Simulation summary

| crystal | space group | case | theory | remark | result | experiment |
|---|---|---|---|---|---|---|
| SnTe | Cmcm | - | rVV10 | doubtful: it relaxed to a cell whose proportions differ from the given one's by over 8%; without LO-TO splitting | top zone-centre optical mode 175 1/cm | - |
| Zn2GeO4 | I-42d | - | r2SCAN meta-GGA | without LO-TO splitting | top zone-centre optical mode 775 1/cm | Zn2GeO4 (R-3): highest zone-centre phonon = 802 cm⁻¹ (micro-Raman) |
| NiRhWV | Pmmm | - | r2SCAN meta-GGA | without LO-TO splitting | top zone-centre optical mode 274 1/cm | - |
| Ga2B2P3Sb | R3m | - | r2SCAN meta-GGA | - | atomic volume 17.6 Å³ per atom | - |
| SnCd2SiAs4 | I-42m | - | HSE12s | - | bulk modulus B_0 62 GPa | - |
| SnV2 | I4/mmm | P = 3 GPa | DFT-LDA | - | atomic volume 14.7 Å³ per atom | - |
| Ta2O5 | Cmmm | ε_biax = +1.2% in the (100) plane | rVV10 | - | theoretical bandgap 2.30 eV | unstrained Ta2O5 (phase not stated): band gap = 3.9 eV |
| Ni5V | P-1 | - | LDA (VWN) | - | density of electronic states g(E) within roughly 0.4 eV on either side of the Fermi level 1.124 states/eV per atom | - |